Simulation summary

Compound, Space group, System, Functional, Remark, Result, measured
Zr3Se2Te4, P-3m1, "Bi-on-Zr substitution (Bi_Zr) (next to 6 Te), 1/12 substitution", rVV10, -, mean density of states in a window of roughly ±0.4 eV centred on E_F 0.343 states/eV per atom, -
VW, Pm-3m, -, PBEsol, -, mean density of states in a window of roughly ±0.4 eV centred on E_F 0.880 states/eV per atom, -
Au3Ag3In2, P3m1, "neutral antisite Ag on the In sublattice (Ag_In) (next to 3 Ag and 6 In), supercell size: 32 atoms, reference: pure elements", r2SCAN+SOC, doubtful: it includes the strain energy of another functional's geometry, defect formation energy -0.47 eV, -
WSi(001) slab, P4/nmm, 11.2 Å thick film, HISS, -, workfunction 4.23 eV, -
LaH2I, P-3m1, "two-dimensional crystal, 2-layer-thick film", PBEsol+D3, -, E_vac − E_CBM 3.79 eV, -
Ru2PtCuAl2(110) slab, P4/mmm, 8.5 Å thick film, HSE06, doubtful: it includes the strain energy of another functional's geometry, surface energy γ 1.86 J/m², -
α-UH2O4, -, -, r²SCAN, -, cell parameter a 4.231 Å; lattice constant b 10.31 Å; lattice constant c 6.898 Å, "a = 4.242, b = 10.302, c = 6.868 Å (single crystal, single-crystal X-ray diffraction, on the paper's own axes)"
AgHS, Aem2, "two-dimensional crystal, 4-layer-thick film", r2SCAN+D3(BJ), -, E_vac − E_CBM 3.42 eV, -
YPdAs2(101) slab, P4/nmm, 11.1 Å thick film, HSE12s, -, mean density of states in a window of roughly ±0.2 eV centred on E_F 0.463 states/eV per atom, -
cubic TaC, -, "Al-on-Ta substitution (Al_Ta), 12.5% Al doping", r²SCAN, -, mean density of states in a window of roughly ±0.4 eV centred on E_F 0.289 states/eV per atom, -
Zr4VCN4(110) slab, I4mm, 4.5 Å thick film, r²SCAN, -, net spin moment 0.20 μ_B/atom, -
FePd5, -, "(010) surface slab, approx. thickness 11 Å, Ni instead of the outermost Pd", PBEsol, -, average nearest-neighbor distance 2.529 Å; vertical height h between the lowest and highest atoms 8.855 Å; first-neighbor distance from a substitutional site to the film's host atoms 2.432 Å, -
Hf2Pd3In, P-3m1, "Cd-on-In substitution (Cd_In), 1/6 substitution", SG4, -, mean density of states in a window of roughly ±0.4 eV centred on E_F 0.631 states/eV per atom, -
Ba2Cu4SnGe3, P-4m2, "neutral Ge vacancy defect (Vac_Ge) (4-fold site), 30 atoms/cell", r²SCAN, -, mean density of states in a window of roughly ±0.4 eV centred on E_F 0.495 states/eV per atom, -
NbCoSi, F-43m, "Fe-on-Co substitution (Fe_Co), 1/16 substitution", r²SCAN, -, total spin magnetic moment of the cell 1 μ_B; largest on-site spin moment 0.990 μ_B, -
Fe2Ni3Al3, Amm2, -, HISS, -, computed bandgap 0.00 eV, -
Fe2Co3(10-11) slab, R-3m, 4.2 Å thick film, LDA, not the ground state, workfunction 4.48 eV, -
Ca2GeS4, P21, "N substituting for S (site 3 of 4), 1 in 16", BEEF-vdW, -, computed E_LUMO − E_HOMO 1.106 eV, -
Nb10Si7, P-31m, "As substituting for Si (6-fold site), 1 in 14", r2SCAN+SOC, -, mean density of states in a window of roughly ±0.4 eV centred on E_F 0.474 states/eV per atom, -
In5N2As2Sb(010) slab, Cm, 8.0 Å thick film, r²SCAN, -, IP 4.96 eV, -
Ta2VFe3, R-3m, -, PBEsol+DMFT, -, highest long-lived on-site d-electron moment in the paramagnetic (PM) phase 0.640 μ_B; maximum instantaneous local moment of a d shell 1.907 μ_B, -
orthorhombic KNbO3, -, "neutral interstitial C atom (C_i), supercell size: 30 atoms, reference: pure elements", PBEsol, -, defect formation energy 4.82 eV, -
NbNi2, -, "(001) film, about 11 Å thick (on the ordered crystal's own axes), with W for the outermost Nb", EV93, -, mean density of states in a window of roughly ±0.2 eV centred on E_F 0.835 states/eV per atom, -
CdAl4As4Se, R3m, -, N12-SX, -, computed E_g^dir 2.540 eV; hole eff. mass (directional harmonic avg.) 0.322 m_0, -